Calculated properties

compound, symmetry, case, method, remark, volume [Å³ per atom], lab value
BaMgZn₂, "R3m, No. 160", -, r2SCAN+SOC, -, 27, -
IrSi, "P2₁/c, No. 14", -, HSE, -, 14, IrSi (Pnma): volume 13.99 Å³/atom (diffraction)
Ta₅W₄Mo, "P4/mmm, No. 123", +3% uniaxial strain along [110], r²SCAN, -, 17, -
alpha-cristobalite GeO₂, "P4₁2₁2, No. 92", -, GGA-PBEsol, doubtful, 15, GeO2 (P42/mnm): volume 9.26 Å³/atom (diffraction)